Calculations on MnPtNi6 [P4/mmm] with PET-OMat-S (machine-learned potential) (remark: without LO-TO splitting) yield a highest Γ-point phonon frequency of 267 cm-1.
With PET-OMAD-S (machine-learned potential), we obtain for a sheet of BiSbBr6 (remark: without LO-TO splitting) a highest Γ-point phonon frequency of 194 cm-1.
Calculations on rhombohedral nickel monoaluminide [R-3m, No. 166] (+0.8% biaxial strain in the (0001) plane) with DFT-PBE (remark: without LO-TO splitting) yield a highest Γ-point phonon frequency of 338 cm-1.
With DFT-r2SCAN, we obtain for wurtzite gallium antimonide [P63mc, No. 186] (remark: without LO-TO splitting) a highest Γ-point phonon frequency of 225 cm-1. As measured, GaSb (F-43m) has a highest zone-centre phonon of 226 cm⁻¹ (by Raman scattering, on a bulk sample).
Calculations on B2 YRh with DFT-PBEsol (remark: without LO-TO splitting) yield a highest Γ-point phonon frequency of 146 cm-1.
Calculations on 1T-hafnium disulfide with rev-vdW-DF2 (remark: without LO-TO splitting) yield a highest Γ-point phonon frequency of 329 cm-1. In the lab, it shows a highest zone-centre phonon of 340.2 cm⁻¹ (1T, 300 K, Raman scattering).
With MACE-MPA-0 (machine-learned potential), we obtain for hexagonal ordered Ta0.5Nb0.5N [P-6, No. 174] (remark: without LO-TO splitting) a highest Γ-point phonon frequency of 550 cm-1.
With MACE-MPA-0 (machine-learned potential), we obtain for a sheet of Sb2SSeTe (+4.5% biaxial strain in its plane) (remark: without LO-TO splitting) a highest Γ-point phonon frequency of 196 cm-1.
With DFT-PBEsol, we obtain for tetragonal TaSbO5 [I4mm, No. 107] (remark: without LO-TO splitting) a highest Γ-point phonon frequency of 1007 cm-1.
Calculations on tetragonal ordered Al0.5Ga0.5N [P4/mmm, No. 123] (+1% uniaxial strain along [110]) with PBE+D3(BJ) (remark: without LO-TO splitting) yield a highest Γ-point phonon frequency of 653 cm-1.
With DFT (LDA), we obtain for hexagonal close-packed zirconium (-3.6% biaxial strain in the (0001) plane, other dimensions held) (remark: without LO-TO splitting) a highest Γ-point phonon frequency of 202 cm-1.
With SevenNet-l3i5 (machine-learned potential), we obtain for NaBiO2 [P4mm] (remark: doubtful: it relaxed to a cell whose proportions differ from the given one's by over 8%; without LO-TO splitting) a highest Γ-point phonon frequency of 380 cm-1.
Calculations on orthorhombic hafnium monosilicide [Cmmm, No. 65] with DFT-PBEsol (remark: without LO-TO splitting) yield a highest Γ-point phonon frequency of 318 cm-1.
Calculations on trigonal calcium nitride hydride [P-3m1, No. 164] with DFT-PBEsol (remark: without LO-TO splitting) yield a highest Γ-point phonon frequency of 760 cm-1.
With DFT (LDA), we obtain for GaBNP [P-6m2] (on the lattice of AlBNP) (remark: without LO-TO splitting) a highest Γ-point phonon frequency of 1036 cm-1.
With PET-MAD-S 1.6 (machine-learned potential), we obtain for monoclinic KScZn2F8 [Cm, No. 8] (remark: without LO-TO splitting) a highest Γ-point phonon frequency of 578 cm-1.